According to RPBE, yttrium titanium aluminum oxide (Y2TiAlO6) (#123) has a calculated bandgap energy of 0.00 eV.
According to DFT (PBE), SnSO5 (Pnma) has an average electron effective mass of 0.31 m0.
According to PET-OMat-S (machine-learned potential), yttrium scandium indium nitride (Y3Sc2InN6) (#156) has a heat of formation of -1.47 eV per atom.
At the MACE-MPA-0 (machine-learned potential) level, Pd4Ni3 (R-3m) (remark: without LO-TO splitting) shows a highest-frequency Γ mode without LO–TO splitting of 261 cm-1.
According to DFT (PBEsol), barium indium oxide (Ba3In2O6) (#139) (-1.2% uniaxial strain along [001]) has an a of 4.196 Å, a c-axis lattice parameter of 21.26 Å, a D_calc of 6.544 g/cc, an avg. NN distance rNN of 2.235 Å, a shortest In–X distance (X in the first shell) of 2.064 Å and a longest In–X distance (X = first-shell neighbor) of 2.133 Å. When unstrained Ba3In2O6 (I4/mmm) is measured, a = 4.187, c = 21.704 Å (diffraction).
At the GW (G0W0 from PBEsol) level, tungsten molybdenum sulfide (WMoS4) (#6) (+2.25% biaxial strain in the (001) plane, other dimensions held) shows a calculated smallest valence-to-conduction band gap at the same k-point of 2.007 eV. Measurements on unstrained Mo0.5W0.5S2 (alloy, P63/mmc) find a smallest direct gap of 1.86 eV (300 K, A exciton transition energy, exciton binding not added).
At the PBE+D3(BJ) level, Tl4Ga4S3Se5 (#156) (-1% biaxial strain in the (0001) plane) shows an energy relative to the unstrained structure of 1.533 meV per atom and an avg. in-plane stress (+ = tension) of -0.884 GPa.
According to AM05, wurtzite aluminum antimonide (#186) (+1% biaxial strain in the (11-20) plane, other dimensions held) has an orientationally averaged effective hole mass (harmonic average) of 0.202 m0, an energy relative to the unstrained structure of 2.362 meV per atom and an avg. in-plane stress (+ = tension) of 1.232 GPa. As measured, unstrained AlSb (F-43m) has a hole mass of 0.4 m_e.
At the HSE06@PBE level, indium aluminum oxide (InAl3O6) (#146) shows a calculated bandgap energy of 5.47 eV.
According to r2SCAN meta-GGA, SnMgSi2O6 (#15) has a volume of 13.2 Å^3/atom.
According to r2SCAN meta-GGA, indium gallium aluminum phosphide (In2GaAlP4) (#160) (at 1 GPa) has an a of 3.999 Å, a c-axis lattice parameter of 39.31 Å, a D_calc of 4.119 g/cc, an avg. NN distance rNN of 2.413 Å, a shortest Al–X distance (X in the first shell) of 2.359 Å and a longest Al–X distance (X = first-shell neighbor) of 2.415 Å.
According to GLLB-SC, a free-standing 2D crystal of hafnium zirconium sulfide (HfZrS4) has an orientationally averaged effective hole mass (harmonic average) of 0.315 m0.
According to r2SCAN meta-GGA, TaMoC2 (R-3m) (+2.4% biaxial strain in the (10-10) plane) (remark: doubtful: it includes the strain energy of another functional's geometry) has an energy relative to the unstrained structure of 12.97 meV per atom.
At the PBE+D3(BJ) level, W2Mo2S7Se (#8) (-1% uniaxial strain along [001]) shows an a of 25.01 Å, a length of lattice vector b of 3.174 Å, a c-axis lattice parameter of 5.428 Å, a D_calc of 6.812 g/cc, an avg. NN distance rNN of 2.406 Å and a shortest S–X distance (X in the first shell) of 2.387 Å.
According to PET-MAD-S 1.6 (machine-learned potential), lead tin telluride (PbSn4Te5) (#139) (+3% uniaxial strain along [100]) has a volume of 33.4 Å^3/atom.
According to MEAM (force field), the Mn-Fe-Co compound MnFe2Co9 (#123) (remark: without LO-TO splitting) has a highest-frequency Γ mode without LO–TO splitting of 278 cm-1.
At the r2SCAN meta-GGA level, K2NaAlF6 (Fm-3m) (+1% biaxial strain in the (111) plane) (remark: without LO-TO splitting) shows a highest-frequency Γ mode without LO–TO splitting of 585 cm-1. In experiments on unstrained K2NaAlF6 (Fm-3m), the highest zone-centre phonon is 590 cm⁻¹ (infrared band).
At the RPBE level, In2PAs (#115) (+1.2% shear strain between [110] and [001]) (remark: without LO-TO splitting) shows a highest-frequency Γ mode without LO–TO splitting of 275 cm-1.
At the DFT (PBEsol) level, Sr4ZrTi3O12 (Pmmm) (at 2 GPa) shows an orientationally averaged effective hole mass (harmonic average) of 1.249 m0.
At the DFT (PBEsol) level, palladium nickel germanide (PdNiGe2) (#11) shows a shortest Ni–X distance (X in the first shell) of 2.327 Å and a longest Ni–X distance (X = first-shell neighbor) of 2.887 Å.
According to PBE+D3(BJ), WReS3Se (P3m1) has a density of states within about 0.2 eV of the Fermi energy of 0.480 states/eV per atom, a spin polarisation near the Fermi level of 15.85 % and a largest atomic spin magnetic moment of 0.415 Bohr magnetons.
At the PBE0 level, calcium titanium tin oxide (Ca2TiSnO6) (#123) shows a calculated bandgap energy of 4.12 eV.
At the DFT (PBEsol) level, iron cobalt nickel boride (FeCo2NiB2) (#42) (-1% biaxial strain in the (100) plane) shows an a of 4.205 Å, a length of lattice vector b of 6.980 Å, a c-axis lattice parameter of 6.880 Å, a D_calc of 8.355 g/cc, an avg. NN distance rNN of 2.097 Å and a shortest B–X distance (X in the first shell) of 2.088 Å.
At the GW (G0W0 from PBE) level, Ge5Si (#156) (at 1 GPa) shows a calculated smallest valence-to-conduction band gap at the same k-point of 1.046 eV.